DFT results

Pt5PbSi [P4/mmm], (001) surface
functional: DFT-r2SCAN
E_ads(H) from r2SCAN: -0.67 eV
E_ads(O) from r2SCAN: 1.44 eV
r2SCAN adsorption energy of H relative to that of O: -2.12 eV

Ag(NO3)2 [No. 15]
functional: DFT-HSE06
calculated Eg (direct): 1.54 eV
calculated SOC-corrected band gap: 1.54 eV

BaGe3O4 [No. 190]
functional: DFT-r2SCAN
bulk elastic modulus: 44 GPa

TaSb3O8 [Pc]
functional: G₀W₀@r2SCAN
quasi-particle gap from single-shot GW: 4.07 eV

Ba2NiScAsO3 [No. 129]
functional: DFT-r2SCAN
average volume per atom: 18 Å³/atom

alpha-MgAgSb
functional: r2SCANh
average volume per atom: 22 Å³/atom
experiment: volume 22.27 Å³/atom (diffraction)

AgGePS [No. 29]
functional: DFT-r2SCAN
shear modulus μ: 25 GPa
E-modulus: 66 GPa

InTe3 [P1]
functional: DFT-r2SCAN
formation energy per atom: -0.3 eV per atom